First-principles data

HSE06@PBE predicts that Bi6Te5Se (P3m1) (ε_[1-100] = -1%, uniaxial) (remark: doubtful: the k-points may have missed a band edge, or a crossing of bands) has a calculated band gap E_g of 0.21 eV.

PET-MAD-S 1.6+D3(BJ) (machine-learned potential) gives chalcopyrite copper gallium disulfide (I-42d) an atomic volume of 18.3 A^3/atom. Experimentally, it has a volume of 18.72 Å³/atom (diffraction).